Q: What does DFT (r2SCAN) give for elpasolite Cs2LiTmCl6 (remark: 4f moments left out)?
A: The net moment is 0.0 μB per atom.

Q: What does r2SCAN+rVV10 give for ZnIn2SnSb4 (I-42m)?
A: The lattice thermal conductivity along a at 300 K by the Boltzmann equation in r2SCAN is 11.24 W/(m K), the lattice thermal conductivity along b at 300 K by the Boltzmann equation in r2SCAN is 11.24 W/(m K), the lattice thermal conductivity along c at 300 K by the Boltzmann equation in r2SCAN is 10.71 W/(m K), the free path beyond which half of the heat is carried at 300 K by the Boltzmann equation in r2SCAN is 210.8 nm, the mean lattice thermal conductivity with one isotope of each element at 300 K by the Boltzmann equation in r2SCAN is 11.18 W/(m K) and the share of the heat-carrying phonons' scattering that is by four-phonon collisions at 300 K by the Boltzmann equation in r2SCAN is 19.5 %.

Q: What does DFT (r2SCAN) give for 2H-CuAlO2 (P63/mmc)?
A: The lattice thermal conductivity along a at 300 K by the Boltzmann equation in r2SCAN is 55.62 W/(m K), the lattice thermal conductivity along b at 300 K by the Boltzmann equation in r2SCAN is 55.62 W/(m K), the lattice thermal conductivity along c at 300 K by the Boltzmann equation in r2SCAN is 78.62 W/(m K), the free path beyond which half of the heat is carried at 300 K by the Boltzmann equation in r2SCAN is 72.1 nm, the mean lattice thermal conductivity with one isotope of each element at 300 K by the Boltzmann equation in r2SCAN is 64.26 W/(m K) and the share of the heat-carrying phonons' scattering that is by four-phonon collisions at 300 K by the Boltzmann equation in r2SCAN is 7.6 %.
Measurements on CuAlO2 (delafossite, R-3m) find a thermal conductivity of 3.5 W/(m K) (298 K, bulk material).

Task: estimate the HSEsol result for BaYAgSe3 (Cmcm).
Answer: volume 26 Å³ per atom
In the lab, BaYAgSe3 (Cmcm) shows a volume of 26.36 Å³/atom (diffraction).

Task: estimate the DFT (r2SCAN) result for BaAg3Cd2 (P6/mmm).
Answer: net moment 0.0 μB per atom

Task: estimate the r2SCAN+rVV10 result for CuSn2Sb3 (11-20) (P3m1).
Answer: surface energy 0.4 J/m²

Task: estimate the r2SCAN+rVV10 result for CuGaSnS4 (Imma) (temperature: 300).
Answer: lattice thermal conductivity in its best direction at 300 K by the Boltzmann equation in r2SCAN 5.75 W/(m K), mean lattice thermal conductivity with one isotope of each element at 300 K by the Boltzmann equation in r2SCAN 5.44 W/(m K), share of the heat-carrying phonons' scattering that is by four-phonon collisions at 300 K by the Boltzmann equation in r2SCAN 8.1 %, free path beyond which half of the heat is carried at 300 K by the Boltzmann equation in r2SCAN 112.9 nm, lattice thermal conductivity along a at 300 K by the Boltzmann equation in r2SCAN 5.75 W/(m K) and lattice thermal conductivity along b at 300 K by the Boltzmann equation in r2SCAN 5.03 W/(m K)

Q: What does Boltzmann equation in PET-MAD, on a structure that the potential relaxed and DFT didn't give for Ca2Sb2O7 (Imma) (temperature: 300)?
A: The share of the lattice thermal conductivity that is tunnelling between modes at 300 K by the Boltzmann equation in a learned potential is 12.68 %, the share of the heat-carrying phonons' scattering that is by four-phonon collisions at 300 K by the Boltzmann equation in a learned potential is 13.5 %, the free path beyond which half of the heat is carried at 300 K by the Boltzmann equation in a learned potential is 41.3 nm, the lattice thermal conductivity along a at 300 K by the Boltzmann equation in a learned potential is 5.13 W/(m K), the lattice thermal conductivity along b at 300 K by the Boltzmann equation in a learned potential is 4.89 W/(m K) and the lattice thermal conductivity along c at 300 K by the Boltzmann equation in a learned potential is 4.44 W/(m K).

Task: estimate the DFT (LDA) result for MgB2O4 (C2/c).
Answer: electronic permittivity 3.01, lowest optical vibration at Γ 233 cm⁻¹, highest vibration at Γ, with the longitudinal shift 1297 cm⁻¹, total width of the hyperbolic ranges 528 cm⁻¹ and lowest polar vibration 279 cm⁻¹

Task: estimate the hybrid DFT (HSE06) result for LaPdSbO6 (P312).
Answer: calculated band gap 3.5 eV

Q: What does HSEsol give for perovskite YVO3 (Pnma)?
A: The net moment is 0.0 μB per atom.

Q: What does hybrid DFT (HSE06) give for MnVO4 (Cmcm)?
A: The calculated least direct gap is 2.74 eV.

Task: estimate the hybrid DFT (HSE06) result for Y2BeO4 (Pnma) (temperature: 300).
Answer: lattice thermal conductivity in its best direction at 300 K by the Boltzmann equation in HSE06 5.24 W/(m K), mean lattice thermal conductivity with one isotope of each element at 300 K by the Boltzmann equation in HSE06 4.16 W/(m K), share of the heat-carrying phonons' scattering that is by four-phonon collisions at 300 K by the Boltzmann equation in HSE06 13.8 %, free path beyond which half of the heat is carried at 300 K by the Boltzmann equation in HSE06 28.0 nm, lattice thermal conductivity along a at 300 K by the Boltzmann equation in HSE06 3.58 W/(m K) and lattice thermal conductivity along b at 300 K by the Boltzmann equation in HSE06 5.24 W/(m K)

Q: What does the Bethe-Salpeter equation (on r2SCAN's bands) give for Li2GaBS4 (I-4) (gap: HSE06)?
A: The binding energy of the lowest singlet exciton by the Bethe-Salpeter equation is 0.178 eV, the separation of the lowest singlet from the first that isn't dark is 178 meV and the height of the lowest singlet exciton above the lowest triplet is 25.8 meV.

Q: What does DFT (r2SCAN) give for KZn2(BO3)Br2 (0001) (R32) (another cut) (remark: may be polar)?
A: The surface energy is 1.1 J/m².

Q: What does DFT (r2SCAN) give for DyAgHg (P63/mmc) (no spin) (remark: 4f levels left out)?
A: The calculated band gap is 0.0 eV.

Q: What does DFT (r2SCAN) give for Nd2Ga2Ge (Cmcm) (remark: 4f moments left out; the magnetic order is undecided)?
A: The net moment is 0.0 μB per atom.

Q: What does DFT (r2SCAN) give for alphaII-VO(PO4)?
A: The net moment is 0.0 μB per atom.

Task: estimate the r2SCAN+rVV10 result for Sr2Y3Te6 (C2/m).
Answer: calculated band gap 0.0 eV

Q: What does r2SCAN+rVV10, from the optical spectrum give for Y3Cu2In3 (P-62m)?
A: The plasma energy of the free electrons is 4.16 eV.

Task: estimate the r2SCAN+rVV10 result for Mg4CdTe5 (11-20) (P3m1).
Answer: ionization potential 5.9 eV

Task: estimate the r2SCAN's bands fitted to HSE06's (with spin-orbit coupling) result for BaGa2SiSe6 (P1).
Answer: band gap of the bands used, in HSE06 with spin-orbit coupling 2.96 eV

Task: estimate the Boltzmann equation in r2SCAN result for Ca2ScSbO6 (P21/c).
Answer: share of the lattice thermal conductivity that is tunnelling between modes at 300 K by the Boltzmann equation in r2SCAN 7.75 %, ratio of the best direction's lattice thermal conductivity to the worst's at 300 K by the Boltzmann equation in r2SCAN 1.11, lattice thermal conductivity in its worst direction at 300 K by the Boltzmann equation in r2SCAN 6.68 W/(m K), mean width of the phonons, as a share of their frequency, at 300 K by the Boltzmann equation in r2SCAN 1.80 % and mean lattice thermal conductivity in r2SCAN at 300 K 6.93 W/(m K)

Task: estimate the DFT (r2SCAN) result for AgBe2GaSe4 (110) (I-42m).
Answer: surface energy 0.4 J/m²